Computed values

Q: What does r²SCAN give for HfSnTe2Se2 (C2, #5) (uniaxial strain ∥ [100]: +0.75%)?
A: The calculated energy band gap is 0.69 eV.

Q: What does GGA-PBEsol give for Co2FeSi (Fm-3m)?
A: The calculated energy band gap is 0.00 eV.

Task: estimate the LDA result for NbSi2C3 (P3m1, #156).
Answer: calculated energy band gap 0.00 eV

Q: What does HSE06@PBE give for AlGaO3 (R-3) (-3% biaxial strain in the (0001) plane)?
A: The calculated energy band gap is 6.37 eV.
Experiment gives AlGaO3 (alloy, R-3c) a band gap of 6.45 eV (film, XPS energy-loss onset).

Task: estimate the HSE06@PBE result for CuAu-ordered AlGaN2 (P-4m2) (+2% biaxial strain in the (001) plane).
Answer: calculated energy band gap 4.07 eV

Task: estimate the HSE result for CsRbH2 (P4/mmm).
Answer: calculated energy band gap 3.63 eV

Task: estimate the LDA result for hexagonal Mg2Ni (-2.4% (10-10) biaxial strain).
Answer: calculated energy band gap 0.00 eV

Task: estimate the GGA-PBEsol result for the tin cadmium telluride SnCdTe2 (R-3m, #166).
Answer: calculated energy band gap 0.00 eV

Task: estimate the LAK result for the chromium iron boride CrFeB8 (P2/m, #10) (+2.4% (001) biaxial strain).
Answer: calculated energy band gap 0.00 eV

Q: What does vdW-DF-cx give for InGe2GaSe5 (P3m1)?
A: The calculated energy band gap is 0.00 eV.

Task: estimate the r²SCAN result for GeBiSbTe4 (C2/m, #12) (-2% (001) biaxial strain).
Answer: calculated energy band gap 0.00 eV
In experiments on unstrained GeBiSbTe4 (trigonal, R-3m), the band gap is 0.2 eV.

Task: estimate the r²SCAN result for a two-dimensional crystal of tantalum molybdenum oxide TaMoO4 (-0.75% equibiaxial in-plane strain).
Answer: calculated energy band gap 0.00 eV